PbMnCl6 [Pmma]
functional: vdW-DF-cx
largest local magnetic moment (spin contribution): 3.729 μB

Hf2GeSiO8 [I-4m2]
functional: PET-OMat-S (machine-learned potential)
Hill-averaged shear modulus G_H: 94.99 GPa
E_VRH: 247.5 GPa
single-crystal elastic constant C11: 376.1 GPa
single-crystal elastic constant C12: 74.45 GPa
single-crystal elastic constant C13: 140.3 GPa
single-crystal elastic constant C33: 444.3 GPa

Ge₅Si [P3m1], under 1 GPa pressure
functional: GGA-PBEsol
calculated energy gap: 0.34 eV

MgSnN₂ [R3m]
functional: r²SCAN
remark: doubtful: so small a gap may close between the k-points
calculated energy gap: 0.02 eV
experiment: MgSnN2 (alloy, Fm-3m): band gap = 2.3 eV

Ba2ZrSnO6 [Fm-3m], +2% biaxial strain in the (001) plane
functional: GGA-PBE
calculated energy gap: 3.34 eV
experiment: unstrained BaZr0.5Sn0.5O3 (alloy, Pm-3m): band gap = 4.2 eV (UV-vis diffuse reflectance at room temperature)

Zr₃VC₄ [Pm-3m]
functional: LDA
calculated energy gap: 0.00 eV

HfTi₃AlN₃ [P-3m1], uniaxially strained by -1% along [0001]
functional: LDA
calculated energy gap: 0.00 eV

Pb₂TiNbO₆ [P4/mmm], uniaxially strained by -3% along [110]
functional: MACE-MPA-0 (machine-learned potential)
strain energy per atom: 6.477 meV per atom
tension-positive uniaxial stress: -5.251 GPa

HfZrBr₄Cl₄ [P2], uniaxially strained by +3% along [100]
functional: rSCAN
calculated direct gap E_g,dir: 3.210 eV

Sn₄Ge₄Se₇Te [Pm], uniaxially strained by +1% along [100]
functional: HSE06@PBE
calculated energy gap: 1.09 eV

MgZn₅O₆ [C222], uniaxially strained by -3% along [001]
functional: rigid-ion Morse (force field)
atomic volume: 11.7 Å³/atom

WMoIrCu [Pmm2]
functional: GGA-PBEsol
a-axis lattice constant: 2.714 angstrom
lattice parameter b: 4.358 angstrom
lattice constant c: 4.776 angstrom
volumetric mass density: 15.74 g/cc
average nearest-neighbor distance: 2.681 angstrom